compound  symmetry  case  experimental value  theory  result
cesium potassium silver telluride CsKAg₂Te₂  P3̄m1  temperature: 300, bands: hse06, carriers: holes, doping: 19  -  AMSET without the carriers' screening of phonons (r²SCAN's bands fitted to HSE06's, with spin-orbit coupling)  mobility of holes at 300 K by AMSET 90 cm²/(V s); mobility of holes at 300 K by AMSET along the second-best axis 132 cm²/(V s); share of polar phonons in the pure crystal's scattering of holes at 300 K 98 %; rate at which polar phonons scatter holes in the pure crystal at 300 K 82.2 per ps; mobility with 10¹⁹ holes per cm³ at 300 K by AMSET 62 cm²/(V s); conductivity with 10¹⁹ holes per cm³ at 300 K by AMSET 99 S/cm
AgInTeSe  Cc  temperature: 300, bands: hse06, carriers: holes, doping: 19  -  AMSET without the carriers' screening of phonons (r²SCAN's bands fitted to HSE06's, with spin-orbit coupling)  mobility of holes at 300 K by AMSET 92 cm²/(V s); mobility of holes at 300 K by AMSET along the second-best axis 62 cm²/(V s); share of polar phonons in the pure crystal's scattering of holes at 300 K 94 %; rate at which polar phonons scatter holes in the pure crystal at 300 K 38.5 per ps; mobility with 10¹⁹ holes per cm³ at 300 K by AMSET 49 cm²/(V s); conductivity with 10¹⁹ holes per cm³ at 300 K by AMSET 78 S/cm
BaSe2S  P21  temperature: 300, bands: hse06, carriers: holes, doping: 19  -  AMSET (r²SCAN's bands fitted to HSE06's, with spin-orbit coupling)  mobility of holes at 300 K by AMSET 4.4 cm²/(V s); mobility of holes at 300 K by AMSET along the second-best axis 3 cm²/(V s); share of polar phonons in the pure crystal's scattering of holes at 300 K 95 %; rate at which polar phonons scatter holes in the pure crystal at 300 K 252.3 per ps; mobility with 10¹⁹ holes per cm³ at 300 K by AMSET 7 cm²/(V s); conductivity with 10¹⁹ holes per cm³ at 300 K by AMSET 11 S/cm
MgIn₂GeN₄  I4̄2m  -  -  AMSET without the carriers' screening of phonons (r²SCAN's bands fitted to HSE06's, with spin-orbit coupling)  mobility of holes at 300 K by AMSET 59 cm²/(V s); peak power factor with holes at 300 K by AMSET 8.6 μW/(cm K²); Seebeck coefficient with 10¹⁹ holes per cm³ at 300 K by AMSET 351 μV/K; peak figure of merit with holes at 300 K for an assumed lattice 0.24; mobility of holes at 300 K by AMSET along the second-best axis 56 cm²/(V s); rate at which polar phonons scatter holes in the pure crystal at 300 K 17.5 per ps
CaMgGeO₄ olivine  -  -  -  AMSET without the carriers' screening of phonons (r²SCAN's bands fitted to HSE06's, with spin-orbit coupling)  mobility of holes at 300 K by AMSET 4 cm²/(V s); peak power factor with holes at 300 K by AMSET 2.3 μW/(cm K²); Seebeck coefficient with 10¹⁹ holes per cm³ at 300 K by AMSET 468 μV/K; peak figure of merit with holes at 300 K for an assumed lattice 0.07; mobility of holes at 300 K by AMSET along the second-best axis 4 cm²/(V s); rate at which polar phonons scatter holes in the pure crystal at 300 K 105.4 per ps
chalcopyrite ZnGeP₂  I4̄2d  -  hole mobility = 20 cm²/(V s) (chalcopyrite)  AMSET without the carriers' screening of phonons (r²SCAN's bands fitted to HSE06's, with spin-orbit coupling)  mobility of holes at 300 K by AMSET 435 cm²/(V s); Seebeck coefficient with 10¹⁹ holes per cm³ at 300 K by AMSET 272 μV/K; mobility of holes at 300 K by AMSET along the second-best axis 408 cm²/(V s); rate at which polar phonons scatter holes in the pure crystal at 300 K 8.3 per ps; share of polar phonons in the pure crystal's scattering of holes at 300 K 85 %; conductivity with 10¹⁹ holes per cm³ at 300 K by AMSET 197 S/cm
Zn₄OSe₃  P4̄3m  temperature: 300, carriers: holes, doping: 19  -  AMSET in r²SCAN  mobility of holes at 300 K by AMSET 24 cm²/(V s); Seebeck coefficient with 10¹⁹ holes per cm³ at 300 K by AMSET 406 μV/K; peak power factor with holes at 300 K by AMSET 28.2 μW/(cm K²)
silver magnesium aluminum telluride AgMg₂AlTe₄  I4̄2m  -  -  AMSET without the carriers' screening of phonons (r²SCAN's bands fitted to HSE06's, with spin-orbit coupling)  mobility of holes at 300 K by AMSET 44 cm²/(V s); peak power factor with holes at 300 K by AMSET 6.6 μW/(cm K²); Seebeck coefficient with 10¹⁹ holes per cm³ at 300 K by AMSET 282 μV/K; peak figure of merit with holes at 300 K for an assumed lattice 0.15; mobility of holes at 300 K by AMSET along the second-best axis 38 cm²/(V s); rate at which polar phonons scatter holes in the pure crystal at 300 K 49.7 per ps
chalcopyrite CdGeP₂  -  -  hole mobility = 25 cm²/(V s) (295 K)  AMSET without the carriers' screening of phonons (r²SCAN's bands fitted to HSE06's, with spin-orbit coupling)  mobility of holes at 300 K by AMSET 400 cm²/(V s); peak power factor with holes at 300 K by AMSET 13.3 μW/(cm K²); Seebeck coefficient with 10¹⁹ holes per cm³ at 300 K by AMSET 198 μV/K; peak figure of merit with holes at 300 K for an assumed lattice 0.23; mobility of holes at 300 K by AMSET along the second-best axis 269 cm²/(V s); rate at which polar phonons scatter holes in the pure crystal at 300 K 11.8 per ps
Cu₂CdSiTe₂Se₂  Fmm2  -  -  AMSET without the carriers' screening of phonons (r²SCAN's bands fitted to HSE06's, with spin-orbit coupling)  mobility of holes at 300 K by AMSET 123 cm²/(V s); peak power factor with holes at 300 K by AMSET 7.9 μW/(cm K²); Seebeck coefficient with 10¹⁹ holes per cm³ at 300 K by AMSET 221 μV/K; peak figure of merit with holes at 300 K for an assumed lattice 0.16; mobility of holes at 300 K by AMSET along the second-best axis 87 cm²/(V s); rate at which polar phonons scatter holes in the pure crystal at 300 K 31.1 per ps
Be₂Ge₂AsP₃  C2  temperature: 300, carriers: holes, doping: 19  -  AMSET, without screening, in r²SCAN with spin-orbit coupling  mobility of holes at 300 K by AMSET 562 cm²/(V s); Seebeck coefficient with 10¹⁹ holes per cm³ at 300 K by AMSET 254 μV/K
HgZn2Se3  Imm2  temperature: 300, bands: hse06, carriers: holes, doping: 19  -  AMSET (r²SCAN's bands fitted to HSE06's, with spin-orbit coupling)  mobility of holes at 300 K by AMSET 31.2 cm²/(V s); mobility of holes at 300 K by AMSET along the second-best axis 21 cm²/(V s); share of polar phonons in the pure crystal's scattering of holes at 300 K 98 %; rate at which polar phonons scatter holes in the pure crystal at 300 K 103.1 per ps; mobility with 10¹⁹ holes per cm³ at 300 K by AMSET 51 cm²/(V s); conductivity with 10¹⁹ holes per cm³ at 300 K by AMSET 81 S/cm
ZnAlON  Pmc21  temperature: 300, carriers: holes, doping: 19  -  AMSET, without screening, in r²SCAN with spin-orbit coupling  mobility of holes at 300 K by AMSET 31 cm²/(V s); Seebeck coefficient with 10¹⁹ holes per cm³ at 300 K by AMSET 385 μV/K; peak power factor with holes at 300 K by AMSET 6.2 μW/(cm K²)
copper beryllium gallium telluride CuBe₂GaTe₄  I4̄  temperature: 300, bands: hse06, carriers: holes, doping: 19  -  AMSET without the carriers' screening of phonons (r²SCAN's bands fitted to HSE06's, with spin-orbit coupling)  mobility of holes at 300 K by AMSET 232 cm²/(V s); mobility of holes at 300 K by AMSET along the second-best axis 223 cm²/(V s); share of polar phonons in the pure crystal's scattering of holes at 300 K 90 %; rate at which polar phonons scatter holes in the pure crystal at 300 K 16.9 per ps; mobility with 10¹⁹ holes per cm³ at 300 K by AMSET 113 cm²/(V s); conductivity with 10¹⁹ holes per cm³ at 300 K by AMSET 180 S/cm
BeCdSn2P4  I-4  -  -  AMSET without the carriers' screening of phonons (r²SCAN's bands fitted to HSE06's, with spin-orbit coupling)  mobility of holes at 300 K by AMSET 300 cm²/(V s); peak power factor with holes at 300 K by AMSET 17.0 μW/(cm K²); Seebeck coefficient with 10¹⁹ holes per cm³ at 300 K by AMSET 258 μV/K; peak figure of merit with holes at 300 K for an assumed lattice 0.38; mobility of holes at 300 K by AMSET along the second-best axis 322 cm²/(V s); rate at which polar phonons scatter holes in the pure crystal at 300 K 12.9 per ps
chalcopyrite LiInTe₂  -  -  -  AMSET without the carriers' screening of phonons (r²SCAN's bands fitted to HSE06's, with spin-orbit coupling)  mobility of holes at 300 K by AMSET 33 cm²/(V s); peak power factor with holes at 300 K by AMSET 5.9 μW/(cm K²); Seebeck coefficient with 10¹⁹ holes per cm³ at 300 K by AMSET 279 μV/K; peak figure of merit with holes at 300 K for an assumed lattice 0.14; mobility of holes at 300 K by AMSET along the second-best axis 30 cm²/(V s); rate at which polar phonons scatter holes in the pure crystal at 300 K 79.0 per ps
Ag₂BeGeO₄  Pc  temperature: 300, bands: hse06, carriers: holes, doping: 19  -  AMSET without the carriers' screening of phonons (r²SCAN's bands fitted to HSE06's, with spin-orbit coupling)  mobility of holes at 300 K by AMSET 1 cm²/(V s); mobility of holes at 300 K by AMSET along the second-best axis 1 cm²/(V s); share of polar phonons in the pure crystal's scattering of holes at 300 K 81 %; rate at which polar phonons scatter holes in the pure crystal at 300 K 196.2 per ps; mobility with 10¹⁹ holes per cm³ at 300 K by AMSET 1 cm²/(V s); conductivity with 10¹⁹ holes per cm³ at 300 K by AMSET 1 S/cm
orthorhombic InS  Pnnm  temperature: 300, carriers: holes, doping: 19  -  AMSET in r²SCAN with spin-orbit coupling  mobility of holes at 300 K by AMSET 71 cm²/(V s); Seebeck coefficient with 10¹⁹ holes per cm³ at 300 K by AMSET 241 μV/K; peak power factor with holes at 300 K by AMSET 11.9 μW/(cm K²)
cubic Mg₂Ge  -  -  hole mobility = 110 cm²/(V s) (300 K, Hall mobility)  AMSET without the carriers' screening of phonons (r²SCAN's bands fitted to HSE06's, with spin-orbit coupling)  mobility of holes at 300 K by AMSET 148 cm²/(V s); peak power factor with holes at 300 K by AMSET 23.3 μW/(cm K²); Seebeck coefficient with 10¹⁹ holes per cm³ at 300 K by AMSET 280 μV/K; peak figure of merit with holes at 300 K for an assumed lattice 0.39; mobility of holes at 300 K by AMSET along the second-best axis 148 cm²/(V s); rate at which polar phonons scatter holes in the pure crystal at 300 K 26.4 per ps
CdAlSbTe  R3m  temperature: 300, carriers: holes, doping: 19  -  AMSET in r²SCAN  mobility of holes at 300 K by AMSET 106 cm²/(V s); Seebeck coefficient with 10¹⁹ holes per cm³ at 300 K by AMSET 310 μV/K; peak power factor with holes at 300 K by AMSET 25.4 μW/(cm K²)
Ta2Ni3Se8  Pbam  temperature: 300, carriers: holes, doping: 19  -  AMSET, without screening, in r²SCAN with spin-orbit coupling  mobility of holes at 300 K by AMSET 17 cm²/(V s); Seebeck coefficient with 10¹⁹ holes per cm³ at 300 K by AMSET 490 μV/K; peak power factor with holes at 300 K by AMSET 17.3 μW/(cm K²)
CdI2-type SiS₂  -  temperature: 300, bands: hse06, carriers: holes, doping: 19  -  AMSET without the carriers' screening of phonons (r²SCAN's bands fitted to HSE06's, without spin-orbit coupling)  mobility of holes at 300 K by AMSET 80 cm²/(V s); mobility of holes at 300 K by AMSET along the second-best axis 100 cm²/(V s); share of polar phonons in the pure crystal's scattering of holes at 300 K 67 %; rate at which polar phonons scatter holes in the pure crystal at 300 K 24.4 per ps; mobility with 10¹⁹ holes per cm³ at 300 K by AMSET 30 cm²/(V s); conductivity with 10¹⁹ holes per cm³ at 300 K by AMSET 48 S/cm
wurtzite-stannite Li₂CdGeS₄  -  temperature: 300, bands: hse06, carriers: holes, doping: 19  -  AMSET without the carriers' screening of phonons (r²SCAN's bands fitted to HSE06's, with spin-orbit coupling)  mobility of holes at 300 K by AMSET 9 cm²/(V s); mobility of holes at 300 K by AMSET along the second-best axis 5 cm²/(V s); share of polar phonons in the pure crystal's scattering of holes at 300 K 90 %; rate at which polar phonons scatter holes in the pure crystal at 300 K 129.9 per ps; mobility with 10¹⁹ holes per cm³ at 300 K by AMSET 6 cm²/(V s); conductivity with 10¹⁹ holes per cm³ at 300 K by AMSET 9 S/cm
CdZn2Te3  Cc  -  -  AMSET without the carriers' screening of phonons (r²SCAN's bands fitted to HSE06's, with spin-orbit coupling)  mobility of holes at 300 K by AMSET 71 cm²/(V s); peak power factor with holes at 300 K by AMSET 7.6 μW/(cm K²); Seebeck coefficient with 10¹⁹ holes per cm³ at 300 K by AMSET 268 μV/K; peak figure of merit with holes at 300 K for an assumed lattice 0.19; mobility of holes at 300 K by AMSET along the second-best axis 70 cm²/(V s); rate at which polar phonons scatter holes in the pure crystal at 300 K 46.7 per ps